Computed values

formula; symmetry; system; functional; remark; result; experiment
Pd6AuCu2Sn3; Pmmm; -; DFT-r2SCAN; -; formation energy per atom -0.4 eV/atom; -
ordered HgS₀.₅Te₀.₅; R3m, #160; -; DFT-PBEsol; -; average volume per atom 30 A^3/atom; -
Ca₃MgMo₄O₁₆ (calcium magnesium molybdenum oxide); C2, #5; under +1.5% shear between [001] and [010]; HSEsol; -; calculated minimum direct energy gap 4.213 eV; -
beta-barium borate; -; under uniaxial strain of +2% in the [0001] direction; PET-OMat-S (machine-learned potential); -; "strain energy 0.691 meV/atom; tension-positive uniaxial stress 0.734 GPa"; -
indium bismuthide (InBi); P6₃/mmc, #194; -; MS2; -; "electronic density of states near the Fermi level (within about 0.2 eV) 0.558 states/eV per atom; average vF 8.243 10⁵ m/s"; -
diiron silicide (Fe₂Si); P3̄m1, #164; under uniaxial strain of +1.6% in the [0001] direction; DFT (LDA); -; "strain energy 3.295 meV/atom; tension-positive uniaxial stress 6.205 GPa"; -
C40 chromium disilicide; -; under uniaxial strain of -0.5% in the [0001] direction; DFT-PBEsol; -; average volume per atom 12 A^3/atom; unstrained CrSi2 (P6422): volume 12.02 Å³/atom (diffraction)
C₂₀H₈F₂Mn₂O₈S₂; P1̄, #2; -; DFT-r2SCAN; doubtful; electron effective mass 7.24 m0; -
nickel cobalt sulfide (NiCo₂S₄); Fd3̄m, #227; -; DFT-r2SCAN; -; electronic density of states near the Fermi level (within about 0.4 eV) 0.541 states/eV per atom; -
Ti-Ga-Al compound Ti₃Ga₃Al₂; Pmmm, #47; -; DFT-r2SCAN; -; Debye temperature from elastic constants 508.6 K; -
BaMoPO₆; P312, #149; -; DFT-HSE06; -; net magnetization 0.1 Bohr magnetons per atom; -
Rb₂MgCl₂Br₂; I4/mmm, #139; -; DFT-PBEsol; -; Debye temperature from elastic constants 181.8 K; -
CaCe₃Se₄ (calcium cerium selenide); Cmmm, #65; -; DFT-HSE06; -; "electronic density of states near the Fermi level (within about 0.2 eV) 0.393 states/eV per atom; spin polarization around the Fermi energy 2.90 %; largest on-site spin moment 1.033 Bohr magnetons"; -
Lu₂Mn₂O₃Se₂; I4/mmm, #139; lattice parameters set to Lu₂Fe₂O₃Se₂ values; DFT-PBEsol; -; "mean nearest-neighbor separation 2.196 angstrom; mean Mn-site bond distance (CN = 2) 1.899 angstrom"; -
Sc₅In₄Ge (scandium indium germanide); P4/mmm, #123; -; PET-OMAD-S (machine-learned potential); -; min. optical phonon freq. at Γ (imag. as negative) 39.72 1/cm; -
Li₆TiFe₅O₁₂ (lithium titanium iron oxide); C2, #5; -; DFT-r2SCAN; -; net magnetization 0.2 Bohr magnetons per atom; -